Simulation summary

Compound; Symmetry; System; measured; Theory; Remark; Result
aluminate sodalite Sr4Al6O12S; -; -; -; evGW0@r²SCAN; -; "calculated widest gap near the Fermi level 5.843 eV; calculated gap between filled and empty levels 5.843 eV"
Hf3ZrO8; I-42m; -; -; PBEsol; -; volume 10.9 Å³ per atom
Pt2 Si2 Zn1; C2/m, No. 12; -; -; PET-OMat-S (machine-learned potential); -; volume 16.4 Å³ per atom
N3 Ru1 Ta2; P-62m, No. 189; (10-10) surface plane, 8.9 Å film; -; HSE12; doubtful: it includes the strain energy of another functional's geometry; surface energy 3.38 J/m²
PbCd2Se3; C2/c; neutral Se vacancy (site 2 of 2), 36-atom cell, from the pure elements; -; optPBE-vdW; doubtful: it includes the strain energy of another functional's geometry; formation energy 1.95 eV
Cd1 Ge1 K2 Se4; I-42m, No. 121; (0 0 1) surface plane, 10.2 Å film; -; HSE06; -; calculated smallest direct gap 0.576 eV
Al1 Cu1 Pd2; I4/mmm, No. 139; (1 0 0) surface plane, 6.0 Å film; -; PBEsol; -; work function 4.70 eV
Mo2 Se3 Te3 W1; -; two-dimensional (2D) nanosheet; -; HSE06; doubtful; electron affinity 3.42 eV
CsMgBi; P4/nmm; (100) surface, 12.5 Å film; -; PBEsol; -; calculated band gap 0.43 eV
YNi4Sb2; P42/mnm; -; -; PET-OMat-S (machine-learned potential); -; lowest optical phonon at the zone centre (negative if imaginary) 52.41 cm⁻¹
Ba3 Sr4; I4/mmm, No. 139; -; -; PET-MAD-S 1.6 (machine-learned potential); -; bulk modulus 10 GPa
Al3 Ba1 Mg9; C2/m, No. 12; Zn_Mg (10-fold site), 1 in 36; -; PET-OMat-S (machine-learned potential); -; substitution energy -0.26 eV
ordered MgS0.75Te0.125Se0.125; I-42m, No. 121; -; -; r²SCAN; -; volume 24.2 Å³ per atom
MgZrCo2; Fm-3m; neutral Mg-on-Zr antisite, 32-atom cell; -; PBEsol; -; "mean outward shift of the defect site's first shell of neighbours 0.012 Å; largest shift of a host atom 0.037 Å"
Hf2PtAu; -; (001) film, about 13 Å thick (on the ordered crystal's own axes), with Ti for the outermost Hf; -; r²SCAN; -; magnetic moment 0.17 μB per atom
Al1 As2 Ga2 P1; C2, No. 5; Mg_Ga (next to 3 As and 1 P), 1 in 12; -; r²SCAN; -; substitution energy 0.65 eV
In1 Se4 Sn2; I-42d, No. 122; (1 1 0) surface plane, 10.4 Å film; -; HSE06; doubtful: it includes the strain energy of another functional's geometry; surface energy 0.32 J/m²
CoCu4Al5; C2/m; (100) surface, 20.0 Å film; -; SG4; -; density of states within about 0.2 eV of the Fermi level 0.395 states/eV per atom
Al5 Ni2 Pt2 Rh1; -; (110)-cut slab, about 8 Å thick (on the ordered crystal's own axes), with Ir for the outermost Pt; -; r²SCAN; -; density of states within about 0.2 eV of the Fermi level 0.431 states/eV per atom
Fe4CoPd2Ni; I4/mmm; -; -; WC; -; magnetic moment 1.72 μB per atom
Sc2ZnGa; -; (110) film, about 9 Å thick, with Al for the outermost Ga; -; PBEsol; -; work function 3.87 eV
ordered Cd0.6Zn0.4S; Imm2, No. 44; neutral Cd_i, 30-atom cell, from the pure elements; -; r²SCAN+D3(BJ); -; formation energy 3.46 eV
Ag1 Ba2 Ir1 N1; P4/mmm, No. 123; C_N, 1 in 6; -; TM; -; density of states within about 0.4 eV of the Fermi level 0.392 states/eV per atom
Ag2 Ni1 Zn5; I4/mmm, No. 139; (1 0 0) surface plane, 4.0 Å film; -; MACE-MPA-0 (machine-learned potential); -; surface energy 0.90 J/m²
Pd8 Pt1 Sn2; -; (001)-cut slab, about 12 Å thick (on the ordered crystal's own axes), with Ni for the outermost Pd; -; PBEsol; -; "mean distance to the nearest neighbour 2.579 Å; height between the outermost atoms 9.986 Å; distance from a replaced site to the nearest atom of the rest of the film 2.468 Å"
NiWO4; P2/c; P substituting for Ni, 1 in 4; undoped NiWO4 (monoclinic wolframite, P2/c): band gap 3.0 eV (powder, 300 K, optical absorption); HISS; not the ground state; "calculated widest gap near the Fermi level 2.211 eV; calculated gap between filled and empty levels 2.211 eV; net spin moment of the cell 5 μB; largest spin moment on one atom 1.794 μB"
Co1 Cu2 Pt1; I4/mmm, No. 139; (1 0 0) surface plane, 5.5 Å film; -; MS-B86bl; -; calculated band gap 0.00 eV
Hf1 Nb1 Ta1; I4mm, No. 107; (1 0 0) surface plane, 8.4 Å film; -; r²SCAN; -; density of states within about 0.2 eV of the Fermi level 1.187 states/eV per atom
Ti2Al; -; (010) film, about 9 Å thick; -; LDA; -; calculated band gap 0.00 eV
Al1 In1 Sc1; P-6m2, No. 187; neutral In_Sc, 36-atom cell; -; BLYP; -; density of states within about 0.4 eV of the Fermi level 0.469 states/eV per atom
ordered In0.25Al0.75As0.75Sb0.25; Cm, No. 8; (0 1 0) surface plane, 6.3 Å film; -; r²SCAN+D3(BJ); -; ionization energy 5.43 eV
tetragonal ZrAl3; -; (1 0 0) surface plane, 10.0 Å film; -; PBEsol; -; surface energy 1.86 J/m²